{"formula": "CaHf2O6Sr", "sg": "Amm2", "xc": "SevenNet-l3i5 (machine-learned potential)", "heat of formation [eV/atom]": -3.32}
{"formula": "AlGa2In2Sb5", "sg": "R3m", "case": "(0001)-plane biaxial strain: +1.5%, cell clamped out of plane", "xc": "DFT-PBE", "remark": "without LO-TO splitting", "maximum zone-center phonon frequency (no LO-TO splitting) [cm-1]": 293}
{"formula": "AuCs6CuO2", "sg": "P-6m2", "xc": "MACE-MPA-0 (machine-learned potential)", "heat of formation [eV/atom]": -0.64}
{"formula": "ordered Zr0.5Ti0.5O2", "sg": "P-4m2", "case": "under 8 GPa", "lab value": "Zr0.5Ti0.5O2 (alloy, Pbcn) at ambient pressure: band gap 3.65 eV (diffuse reflectance at room temperature)", "xc": "mBJ", "theoretical band-gap energy [eV]": 3.48}
{"formula": "rock-salt OZr", "sg": "Fm-3m", "xc": "DFT (LDA)", "electronic density of states near the Fermi level (within about 0.2 eV) [states/eV per atom]": 0.486}
{"formula": "BrCa2Cl5Cs2", "sg": "Cmmm", "xc": "PBE0@PBE", "theoretical band-gap energy [eV]": 7.21}
{"formula": "As2Ga4NP", "sg": "Ama2", "xc": "DFT-PBEsol", "volume per atom [Å3/atom]": 18.6}
{"formula": "ordered AlP0.25As0.75", "sg": "Cm", "case": "biaxially strained by -1.5% in the (001) plane", "xc": "GLLB-SC", "hole conductivity effective mass (directional harmonic mean) [m₀]": 0.420}
{"formula": "O6TeW", "sg": "P4mm", "xc": "DFT-PBE", "volume per atom [Å3/atom]": 14.0}
{"formula": "ordered AlSb0.75P0.25", "sg": "P-43m", "xc": "DFT-PBEsol", "CBM effective mass [m₀]": 0.20}
{"formula": "HNaO6P2", "sg": "R32", "xc": "DFT-PBEsol", "volume per atom [Å3/atom]": 7.3}
{"formula": "C2CrHf", "sg": "R-3m", "xc": "SevenNet-0 (machine-learned potential)", "bulk modulus K [GPa]": 191}
{"formula": "hexagonal CdS", "lab value": "band gap 2.4 eV (greenockite)", "xc": "hybrid DFT (HSE06)", "theoretical band-gap energy [eV]": 1.87}
{"formula": "2H-WSe2", "sg": "P63/mmc", "lab value": "band gap 1.2 eV (2H, bulk, indirect)", "xc": "GW (G₀W₀@PBE)", "remark": "doubtful", "theoretical band-gap energy [eV]": 1.57}
{"formula": "Ga4O8Si", "sg": "C2/m", "case": "under 1.5 GPa", "xc": "CHGNet 0.3.0 (machine-learned potential)", "volume per atom [Å3/atom]": 10.8}
{"formula": "Al2C4Ti3W3", "sg": "P3m1", "xc": "DFT-PBEsol", "volume per atom [Å3/atom]": 12.2}